First-principles data

PBEsol predicts that Ba2SrTi3O9 (Amm2) (biaxially strained by -1.6% in the (001) plane) has a lattice parameter a of 3.872 angstrom, a cell length b of 5.517 angstrom, a length of lattice vector c of 17.01 angstrom, a density of 5.939 g cm⁻³ and a strain component in the direction normal to (001) of 1.016 %.
PBE predicts that In2GaNAs2 (P3m1) has a lattice parameter a of 3.992 angstrom, a length of lattice vector c of 9.914 angstrom, a density of 5.622 g cm⁻³ and a ⟨dNN⟩ of 2.323 angstrom.
PBE+D4 gives hexagonal gallium monophosphide a calculated smallest direct gap of 1.404 eV. As measured, GaP (P63mc) has a band gap of 2.19 eV (nanostructure, film, 10 K, photoluminescence excitation).
GFN1-xTB (tight binding) gives WC-type VN (P-6m2) a volume per atom of 7.8 Å^3/atom. In the lab, VN (Fm-3m) shows a volume of 8.77 Å³/atom (diffraction).
PBE+U gives SrPbMn4O6 (Cmmm) a highest spin magnetic moment among all atomic sites of 4.176 μ_B.
PBEsol predicts that MgMn6Sn6 (P6/mmm) (biaxially strained by -1% in the (0001) plane) has an electronic density of states near the Fermi level (within about 0.4 eV) of 0.609 states/eV per atom, an electron spin polarization in an energy window around EF of -27.42 %, a highest spin magnetic moment among all atomic sites of 2.276 μ_B, a strain energy of 3.150 meV/atom and a mean in-plane normal stress in the tension-positive convention of -2.856 GPa. Measurements on unstrained MgMn6Sn6 (P6/mmm) find an ordered moment of 2.32 μB (powder, for Mn, 2 K, neutron diffraction).
PET-OMat-S (machine-learned potential) predicts that Sr2Pd5Cd5 (P-6m2) has a volume per atom of 22.2 Å^3/atom.
LDA predicts that ScBP2 (P-3m1) has an electronic density of states near the Fermi level (within about 0.2 eV) of 0.274 states/eV per atom.
revTPSS predicts that ScH2F (P4/mmm) has a calculated band-gap energy of 2.77 eV.
r²SCAN gives Hg2GeSe4 (I-4) ((100) biaxial strain, ε∥ = +1.5%, ε⊥ = 0) a calculated smallest direct gap of 0.770 eV. In the lab, unstrained Hg2GeSe4 (I-4) shows an optical gap of 1.17 eV (at an unstated temperature, by diffuse reflectance).
PBEsol gives In2AlSb3 (I-4m2) a formation enthalpy of -0.08 eV atom⁻¹.
optB88-vdW gives VReS4 (P-3m1) an electronic density of states near the Fermi level (within about 0.4 eV) of 0.725 states/eV per atom, an electron spin polarization in an energy window around EF of -4.47 % and a highest spin magnetic moment among all atomic sites of 0.377 μ_B.